Simulation summary

Compound & Space group & Case & Functional & Remark & Volume [Å³ per atom] & lab value \\
\hline
HfSnS$_4$ & P$\bar{3}$m1 & - & LDA & - & 21.2 & - \\
Cs2FeGeTe4 & I-42m & - & HSE06 & - & 38.7 & - \\
BaSrCuAs$_2$ & Cmc2$_1$ & - & r2SCAN & doubtful: it relaxed to a cell whose proportions differ from the given one's by over 8% & 29.2 & - \\
silicon disulfide (SiS$_2$) & P3$_2$21 & at 4.5 gigapascals & r2SCAN+D3(BJ)-ATM & - & 19.3 & SiS2 (I-42d) at ambient pressure: volume 21.34 Å³/atom (diffraction) \\
Rb$_2$MnI$_4$ & I4/mmm & (001) plane strained biaxially by -2.25% & PBEsol & - & 39.7 & - \\
MgCdSe$_2$ & P$\bar{4}$m2 & - & SOGGA & - & 26.9 & - \\
Ag$_2$In$_2$Se$_3$S & Pm & -1% axial strain in the [010] direction & PBEsol & - & 26.6 & - \\
Li$_4$AgCl$_5$ & R3m & - & r2SCAN & - & 21.6 & - \\
In$_4$SnS$_3$ & I4/mmm & - & N12 & - & 23.1 & - \\
Mg6Zn2N & Fm-3m & - & HSE06 & - & 17.7 & - \\
WTa2Mo3 & Cmm2 & - & PBEsol & - & 16.1 & - \\
TiAgZnIn & P4mm & - & HSE06 & - & 17.6 & - \\
GeSi$_7$ & R3 & - & vdW-DF2 & - & 20.4 & - \\
AgGaTe2 & I-42d & +3% biaxial strain in the (110) plane & PET-OMat-S (machine-learned potential) & - & 32.9 & unstrained AgGaTe2 (I-42d): volume 29.51 Å³/atom (diffraction) \\
MgZn$_5$O$_6$ & P$\bar{3}$m1 & at 6 gigapascals & vdW-DF-cx & - & 9.4 & - \\
GaSeF & C2/m & - & SevenNet-l3i5+D3(BJ) (machine-learned potential) & - & 18.2 & - \\